Simulation summary

GW (G₀W₀@PBE) gives ScB2N3 [P3m1, #156] a theoretical energy band gap of 2.34 eV.

PBEsol gives TaNb5N6 [P-62m, #189] (biaxially strained by +1.6% in the (0001) plane) a cell volume per atom of 10.7 Å^3/atom.

PBE+D3(BJ) gives InGaS2 [P-6m2, #187] (uniaxial strain ∥ [0001]: -1.2%) a ⟨ε_⊥⟩ of 0.137 %.

PBE gives ZrHfCN [R3m, #160] a formation energy per atom of -1.42 eV per atom.

LDA gives B2 VRu [Pm-3m] (+1% biaxial strain in the (001) plane) (remark: without LO-TO splitting) a top zone-centre optical mode of 86 cm^-1.

optB88-vdW gives ReSSe [P-3m1, #164] a compression modulus of 46 GPa.

PBEsol predicts that W2MoO9 [Cmmm, #65] (biaxially strained by +4.5% in the (001) plane) has a cell parameter a of 7.741 Å, a cell length b of 13.37 Å, a length of lattice vector c of 3.784 Å, a crystal density of 5.152 g/cm³, an average distance from each atom to its closest neighbor of 1.932 Å and a shortest O nearest-neighbour distance of 1.892 Å.

r2SCAN gives Mg2CdZnO4 [P3m1, #156] (P3m1 configuration, 30% heteroatomic pairs) a crystal density of 4.673 g/cm³, an average distance from each atom to its closest neighbor of 1.989 Å, a cell parameter a of 3.320 Å and a length of lattice vector c of 21.63 Å.

PBEsol+U gives Pb2HfTiO6 [P4mm, #99] a m_h* (harmonic average over directions) of 0.508 m0.

GW (G₀W₀@PBE) gives HfSnS2Se2 [P3m1, #156] (uniaxial strain ∥ [11-20]: -2.25%) a theoretical min. direct gap of 2.006 eV.

SevenNet-l3i5 (machine-learned potential) predicts that SrTi2ZrO6 [R32] has a cell volume per atom of 11.9 Å^3/atom.

PBE+D3(BJ) gives Mo3ReS8 [P-6m2, #187] (pressurized to 1.5 GPa) a cell volume per atom of 16.7 Å^3/atom.

PBEsol gives TiPtSi [F-43m] a crystal density of 9.014 g/cm³, an average distance from each atom to its closest neighbor of 2.531 Å, a cell parameter a of 5.845 Å and an average nearest-neighbor distance at the 4-coordinate Ti site of 2.531 Å.

PBEsol gives GaB4P5 [Cm, #8] (remark: without LO-TO splitting) a top zone-centre optical mode of 764 cm^-1.

SevenNet-l3i5 (machine-learned potential) predicts that SnSiC2 [P3m1] has a formation energy per atom of 0.40 eV per atom.

PBEsol gives rock-salt hafnium nitride [Fm-3m, #225] an electronic DOS in a window of about ±0.2 eV centered on the Fermi energy of 0.299 states/eV per atom and a ⟨v_F⟩ of 11.08 10⁵ m/s.

PBEsol predicts that La5YO9 [R3, #146] (remark: doubtful) has a m_h* (harmonic average over directions) of 1.066 m0.

PBE gives TiVO4 [I-4m2] (+3.6% biaxial strain in the (001) plane) a magnetization M of 0.16 μB per atom.

rigid-ion Morse (force field) predicts that BaZr2O5 [C2/m, #12] has a VRH shear modulus G of 66.47 GPa, a Young's modulus (Voigt–Reuss–Hill average) of 170.1 GPa, a Voigt-Reuss-Hill Poisson ratio ν_VRH of 0.280, a v_L (polycrystal) of 6.338 km/s, a polycrystalline shear wave velocity of 3.506 km/s and a θ_D from the mean sound velocity of 468.0 K.

PET-MAD-S 1.6 (machine-learned potential) predicts that Li2AgSn [F-43m, #216] has a cell volume per atom of 17.5 Å^3/atom. When it is measured, the volume is 17.58 Å³/atom (diffraction).

PBEsol predicts that a nanosheet of NbWMoS6 has a work function Φ of 5.89 eV.

r2SCAN predicts that wurtzite aluminum phosphide has a m_h* (harmonic average over directions) of 0.462 m0.

PBEsol gives GeTiO4 [Cmmm, #65] a conduction-band effective mass of 0.56 m0.

MACE-MPA-0 (machine-learned potential) predicts that AuAg2PdIn [R3m, #160] (biaxially strained by -2.4% in the (0001) plane) has a ΔE vs. the undeformed cell of 6.848 meV per atom and a mean in-plane stress (negative in compression) of -2.625 GPa.

GW (G₀W₀@PBE) predicts that scandium aluminate (ScAlO3) [R32, #155] has a theoretical energy band gap of 6.99 eV.

LAK predicts that TiPtSe4 [P2/m, #10] (remark: doubtful) has an electronic DOS in a window of about ±0.2 eV centered on the Fermi energy of 0.086 states/eV per atom.

MACE-MPA-0 (machine-learned potential) gives NbTa2C3 [P-3m1] (remark: without LO-TO splitting) a top zone-centre optical mode of 678 cm^-1.

PBEsol gives TaTiN2 [Imm2, #44] (remark: doubtful: it includes the strain energy of another functional's geometry) a formation energy per atom of -1.48 eV per atom.

PBE+D3(BJ) predicts that indium monotelluride (InTe) [P6_3/mmc, #194] (biaxially strained by -3.6% in the (0001) plane) has a ΔE vs. the undeformed cell of 19.19 meV per atom and a mean in-plane stress (negative in compression) of -2.514 GPa.

optB88-vdW gives SnGe [Imm2, #44] a cell volume per atom of 30.7 Å^3/atom.

PBE+D3(BJ) predicts that AlB3N2P2 [Imm2] has a cell parameter a of 2.984 Å, a cell length b of 15.05 Å, a length of lattice vector c of 5.005 Å, a crystal density of 2.208 g/cm³ and an average distance from each atom to its closest neighbor of 1.703 Å.

r2SCAN gives B3N2P [Imm2, #44] ([100] axis strained by +1.6%, remaining dimensions unchanged) a conduction-band effective mass of 0.34 m0.